First-principles data

We ran LDA on Cu$_2$MnS$_3$SeSi (Cm) (at 7.5 GPa) and found that its maximum local spin moment is 4.016 μB.
We ran GGA-PBEsol on TlCoCl$_3$ (thallium cobalt trichloride) (P6$_3$/mmc) (spins up-down-up-down) and found that its average nearest-neighbor distance is 2.576 angstrom.
When CoMn$_6$Ni (P$\bar{6}$m2) is calculated with GGA-PBEsol, the heat of formation is -0.02 eV per atom.
We ran rev-vdW-DF2 on S$_2$Se$_4$Ti$_2$V (P3m1) (on the lattice of Nb2VS2Se4) and found that its average nearest-neighbor distance is 2.500 angstrom and its ⟨d⟩ from the Ti site to its 6 NNs is 2.546 angstrom.
When As$_2$P$_3$TeY$_6$ (C2/m) (on the lattice of La6As2P3Te) is calculated with HSE06, the computed energy gap is 0.00 eV.
We ran GGA-PBEsol on Ag6AsPS6 (R3) (at 0.5 GPa) and found that its electron effective mass is 0.45 m₀.
When ordered Mo$_{0.5}$W$_{0.5}$O$_3$ (P4mm) (-2.4% uniaxial strain along [110], other dimensions held) is calculated with r²SCAN (remark: doubtful), the electron effective mass is 0.28 m₀.
When Ag$_7$AuCa$_2$P$_4$ (Pm) (+2.4% biaxial strain in the (001) plane, other dimensions held) is calculated with r²SCAN, the average nearest-neighbor distance is 2.619 angstrom, the minimum first-shell distance around P is 2.453 angstrom and the d$_{max}$ from P to its first coordination shell is 2.734 angstrom.
When Ge$_2$Na$_2$PbTe$_4$ (C2/m) is calculated with SevenNet-0 (machine-learned potential), the lowest Γ-point phonon frequency excluding acoustic modes (imaginary reported as negative) is 30.46 cm^-1.
When Au$_7$Fe (I4/mmm) is calculated with SevenNet-0 (machine-learned potential), the heat of formation is 0.11 eV per atom.
We ran N12 on Cu$_{12}$NiPt (P$\bar{1}$) (remark: doubtful: it includes the strain energy of another functional's geometry) and found that its heat of formation is -0.04 eV per atom.
When FeCuGe (Cmcm) is calculated with GAM, the magnetization M is 0.00 μB per atom.
We ran GGA-PBEsol on Co$_5$Cu (Cmmm) and found that its D$_{calc}$ is 9.422 g/cm³, its average nearest-neighbor distance is 2.425 angstrom, its a is 3.500 angstrom, its lattice constant b is 10.29 angstrom, its c is 3.505 angstrom and its ⟨d⟩ from the Cu site to its 12 NNs is 2.473 angstrom.
We ran HSE06 on AsAu$_2$Se (R$\bar{3}$m) and found that its mean atomic volume is 19.7 A^3/atom.
When Pd4InSn2Sb (Pmm2) (on the lattice of Ni4InSn2Sb) is calculated with HSE06, the average DOS within approximately ±0.2 eV of the Fermi level is 0.294 states/eV per atom.
When HfMn$_3$Zr$_2$ (P$\bar{3}$m1) (no spin) is calculated with r²SCAN, the energy referenced to the solution from a ferromagnetic initial guess is 314.1 meV per Mn atom.
When VCu3 (Fm-3m) is calculated with GGA-PBEsol, the mean atomic volume is 11.7 A^3/atom.
We ran vdW-DF2 on L21 AlCo$_2$Nb and found that its mean atomic volume is 13.9 A^3/atom.
When CaHf$_2$KO$_6$ (Cmmm) is calculated with LDA, the computed energy gap is 0.00 eV.
When As$_5$Ga$_6$InN$_2$ (Cm) is calculated with PET-OMat-S (machine-learned potential), the heat of formation is -0.15 eV per atom.
When delta-TiH2 (Fm-3m) (+2% uniaxial strain along [110], other dimensions held) is calculated with LDA (remark: doubtful: the cells may differ in a second way, such as a distortion that only some of them made, so their differences needn't come from the stated change; without LO-TO splitting), the highest optical phonon frequency at Γ is 1338 cm^-1.
When Ge$_2$Mn$_2$U (I4/mmm) (+2.4% biaxial strain in the (001) plane) is calculated with HSE06 (remark: doubtful), the mean atomic volume is 20.1 A^3/atom. Experimentally, unstrained Ge2Mn2U (I4/mmm) has a volume of 17.12 Å³/atom (diffraction).
When CoN$_5$Zr$_4$ (I4/m) (no spin) is calculated with rev-vdW-DF2 (remark: doubtful: it includes the strain energy of another functional's geometry), the energy difference ΔE relative to the calculation started from ferromagnetic (FM) order is 563.1 meV per Co atom.
We ran GGA-PBEsol on Se$_3$Sn$_2$Sr (Immm) and found that its mean atomic volume is 27.8 A^3/atom.
When NiAs-type BaO (P63/mmc) (at 4 GPa) is calculated with HSE06, the computed min. direct gap is 3.842 eV. Measurements on BaO (NaCl type, Fm-3m) at ambient pressure find a smallest direct gap of 3.98 eV (single crystal, 2 K, direct gap at X point).
When TaRuCoNi (Pmmm) is calculated with GGA-PBEsol, the D$_{calc}$ is 13.11 g/cm³, the average nearest-neighbor distance is 2.608 angstrom, the a is 3.663 angstrom, the lattice constant b is 3.714 angstrom, the c is 3.722 angstrom and the ⟨d⟩ from the Ni site to its 12 NNs is 2.616 angstrom.
When face-centered cubic rhodium (+1% uniaxial strain along [110]) is calculated with r2SCAN-L, the mean atomic volume is 14.1 A^3/atom. In the lab, unstrained Rh (Fm-3m) shows a volume of 13.75 Å³/atom (diffraction).
When Al5PtPd2 (I4/mmm) is calculated with HISS, the mean atomic volume is 14.4 A^3/atom.
When Hf3Nb3Pt2 (Pmm2) (-3% uniaxial strain along [010]) is calculated with vdW-DF2, the mean atomic volume is 19.4 A^3/atom.
We ran GGA-PBEsol on Co$_7$Sn$_3$ (C2/m) and found that its average DOS within approximately ±0.2 eV of the Fermi level is 1.297 states/eV per atom, its spin polarisation near the Fermi level is -60.58 % and its maximum local spin moment is 1.279 μB.
When MgSn3 (Pm-3m) is calculated with HSE06, the mean atomic volume is 25.4 A^3/atom.
When AlO$_8$Sc$_3$Zn$_2$ (R$\bar{3}$m) (on the lattice of Zn2Ga3AlO8) is calculated with r²SCAN, the computed energy gap is 4.24 eV.